Computed values

(010) SnSi3 surface in #42, 14.4 Å film, hydrogen-capped; DFT-PBEsol; theoretical smallest valence-to-conduction band gap at the same k-point: 0.556 eV
(11-20) GaAlO3 surface in #148, 7.4 Å film; HSE06@PBE; theoretical smallest valence-to-conduction band gap at the same k-point: 3.897 eV [lab value: GaAlO3 (alloy, R-3c): band gap 6.45 eV (film, XPS energy-loss onset)]
ZrSnS4 in #10, ultrathin sheet, 2 layers; DFT-HSE06; theoretical smallest valence-to-conduction band gap at the same k-point: 1.797 eV
(11-20) Pb4SnSe3Te2 surface in #160, 8.9 Å film; HSEsol; theoretical smallest valence-to-conduction band gap at the same k-point: 1.488 eV
(001) titanium orthosilicate surface in #13, 8.9 Å film; DFT-r2SCAN; theoretical smallest valence-to-conduction band gap at the same k-point: 2.279 eV
(110) yttrium platinum antimonide surface in #216, 13.8 Å film; DFT-HSE06; theoretical smallest valence-to-conduction band gap at the same k-point: 0.202 eV [lab value: bulk YPtSb (F-43m): band gap 0.16 eV (high-temperature resistivity)]
(110) ScAlN2 surface in #123, 10.7 Å film; DFT-PBEsol; theoretical smallest valence-to-conduction band gap at the same k-point: 1.209 eV
(110) antifluorite lithium selenide surface, 8.5 Å film; HSE06@PBE; theoretical smallest valence-to-conduction band gap at the same k-point: 3.983 eV
Hf2TiS6 in #12, ultrathin sheet, 2 layers; DFT (LDA); theoretical smallest valence-to-conduction band gap at the same k-point: 0.493 eV
barium tritelluride in #113; r2SCAN+rVV10; theoretical smallest valence-to-conduction band gap at the same k-point: 0.890 eV
WMoSe3Te in Pmn21, sheet, 2 layers; HSE06@PBE; theoretical smallest valence-to-conduction band gap at the same k-point: 1.437 eV
gamma-indium monoselenide in #160, ultrathin sheet, 1 layer; DFT (LDA); theoretical smallest valence-to-conduction band gap at the same k-point: 1.518 eV [lab value: bulk InSe (rhombohedral, R3m): smallest direct gap 1.35 eV]
HfSnS4 in #10; HSEsol; theoretical smallest valence-to-conduction band gap at the same k-point: 1.548 eV
CdHgSeTe in P3m1, (11-20) surface, 4.4 Å film; DFT-PBEsol; theoretical smallest valence-to-conduction band gap at the same k-point: 2.172 eV
(100) In2Al2S5O surface in #5, 9.1 Å film; DFT-r2SCAN; theoretical smallest valence-to-conduction band gap at the same k-point: 1.338 eV
orthorhombic germanium selenide, ultrathin sheet, 1 layer; r2SCAN+rVV10 (remark: doubtful: it relaxed to a cell whose proportions differ from the given one's by over 8%); theoretical smallest valence-to-conduction band gap at the same k-point: 1.786 eV [lab value: GeSe (Pnma): smallest direct gap 1.52 eV (nanostructure, 4 layers, diffuse reflectance)]